{"formula": "HfIrGe", "sg": "Pnma", "xc": "DFT (r2SCAN)", "total magnetic moment per atom [μ_B/atom]": 0.00}
{"formula": "CaAu", "sg": "P21/m", "case": "(101) surface", "xc": "DFT (PBE)", "electron work function [eV]": 2.62}
{"formula": "Ba2NiMnO6", "sg": "P-3m1", "xc": "r²SCAN+U", "max. atomic moment [μ_B]": 2.56, "magnetization [T]": 0.00, "energy of the lowest non-ferromagnetic order relative to the ferromagnetic state [meV per magnetic atom]": -1}
{"formula": "SrMgP2O7 (strontium magnesium pyrophosphate)", "sg": "C2/c", "xc": "r²SCAN+rVV10", "volumetric mass density [g/cm^3]": 3.10, "decomposition energy (negative if stable) [meV/atom]": 80, "cohesive energy of the solid [eV atom⁻¹]": 5.67}
{"formula": "Hf3Nb2Ga3", "sg": "P63/mcm", "case": "(11-22) surface", "xc": "DFT (r2SCAN)", "electron work function [eV]": 3.95}
{"formula": "HfBe2", "sg": "P6/mmm", "xc": "DFT (r2SCAN)", "volumetric mass density [g/cm^3]": 8.33, "decomposition energy (negative if stable) [meV/atom]": 3, "cohesive energy of the solid [eV atom⁻¹]": 4.85, "D(EF) [per eV per atom]": 0.49, "observed": "density = 8.322 g/cm³ (X-ray density)"}
{"formula": "TmPt2Sn", "sg": "P63/mmc", "xc": "DFT (r2SCAN)", "volumetric mass density [g/cm^3]": 14.32, "decomposition energy (negative if stable) [meV/atom]": -23, "D(EF) [per eV per atom]": 0.41}
{"formula": "DyPdAuSi2", "sg": "I-4m2", "case": "(112) surface", "xc": "DFT (r2SCAN)", "γ_surf [J/m²]": 1.30}
{"formula": "Cs2LiCoH6", "sg": "P-3m1", "xc": "DFT (r2SCAN)", "volume [Å³/atom]": 15.5}
{"formula": "Si: the Si(001) surface with 1 B, 2 P and 1 H added, structure 729df7", "xc": "PBEsol", "E − E_start [eV]": -1.71}
{"formula": "ZIF built from Cd nodes and linkers having Cl in position 2 and H in positions 4 and 5", "xc": "PBE-D4", "static relative permittivity": 2.08, "density (calc.) [g/cm^3]": 1.06, "largest pore cavity diameter d_LCD [angstrom]": 12.4}
{"formula": "Ga3AlSb4", "sg": "P-43m", "xc": "r²SCAN+rVV10", "volume [Å³/atom]": 28.6}
{"formula": "RbSnBrCl2", "sg": "Pnma", "xc": "r²SCAN+rVV10", "heat of formation [eV atom⁻¹]": -1.58}
{"formula": "NiPdO4", "sg": "P21/c", "xc": "r²SCAN+rVV10", "volumetric mass density [g/cm^3]": 6.45, "cohesive energy of the solid [eV atom⁻¹]": 4.14}
{"formula": "BaMg2(SO4)3", "sg": "R-3c", "xc": "DFT (r2SCAN)", "volumetric mass density [g/cm^3]": 3.22, "decomposition energy (negative if stable) [meV/atom]": 13, "cohesive energy of the solid [eV atom⁻¹]": 4.88}
{"formula": "Rb5TeCl3", "sg": "Cmcm", "xc": "r²SCAN+rVV10", "decomposition energy (negative if stable) [meV/atom]": 41}
{"formula": "cubic CsSnCl3", "sg": "Pm-3m", "xc": "r²SCAN+rVV10", "volume [Å³/atom]": 33.7, "observed": "volume = 33.35 Å³/atom (diffraction)"}
{"formula": "Sc2S3", "sg": "R-3c", "case": "(01-12) surface", "xc": "HSE06, with the vacuum from r²SCAN", "ionisation energy calculated with HSE06 [eV]": 6.33, "EA (HSE06) [eV]": 3.75}
{"formula": "CsCu3S2", "sg": "P-3m1", "xc": "r²SCAN+rVV10", "heat of formation [eV atom⁻¹]": -0.59}
{"formula": "beta-erbium dihydride", "sg": "Fm-3m", "xc": "DFT (r2SCAN)", "remark": "4f moments left out", "total magnetic moment per atom [μ_B/atom]": 0.00}
{"formula": "CaNi2As2", "sg": "I4/mmm", "case": "(103) surface, no spin", "xc": "r²SCAN+rVV10", "electron work function [eV]": 4.08}
{"formula": "LiLuO2", "sg": "I41/amd", "xc": "hybrid DFT (HSE06)", "computed energy gap [eV]": 5.86}
{"formula": "WTc2AlSi", "sg": "I4mm", "xc": "a learned potential, on a structure that the potential relaxed and DFT didn't", "equilibrium volume V0 from ML force field relaxation only (no DFT relaxation) [Å³/atom]": 13.92, "MLIP formation energy (MLIP-relaxed structure, no DFT relaxation) [eV atom⁻¹]": -0.346, "energy relative to competing phases from a machine-learning potential, on a geometry optimized with the potential but not with DFT [meV/atom]": 75}
{"formula": "Rh(111) with a lattice strain of +2%", "xc": "RPBE with the computational hydrogen electrode", "oxygen reduction overvoltage [V]": 1.17, "HER overpotential η_HER [V]": 0.27}
{"formula": "HgHf2TiS6", "sg": "R-3", "xc": "r²SCAN+rVV10", "total magnetic moment per atom [μ_B/atom]": 0.00}
{"formula": "monoclinic CoSb2", "sg": "P21/c", "xc": "DFT (r2SCAN)", "total magnetic moment per atom [μ_B/atom]": 0.00}
{"formula": "LiLaSiSe4", "sg": "Ama2", "xc": "hybrid DFT (HSE06)", "computed energy gap [eV]": 2.68}
{"formula": "SrInIO6", "sg": "P312", "xc": "HSE06+D3", "computed energy gap [eV]": 4.34}
{"formula": "NaMgH3 (sodium magnesium hydride)", "sg": "R-3c", "xc": "hybrid DFT (HSE06)", "computed energy gap [eV]": 4.63}
{"formula": "TlHfS2", "sg": "P3m1", "xc": "r²SCAN+rVV10", "volume [Å³/atom]": 24.3}
{"formula": "Co3BeGa2", "sg": "P-3m1", "xc": "DFT (PBE)", "total magnetic moment per atom [μ_B/atom]": 0.00}
{"formula": "H3C–Si(O)(O)–O–Si–CH3 dimers at +1% strain", "xc": "DFT (PBE)", "strain and steric energy [eV per dimer]": 0.73}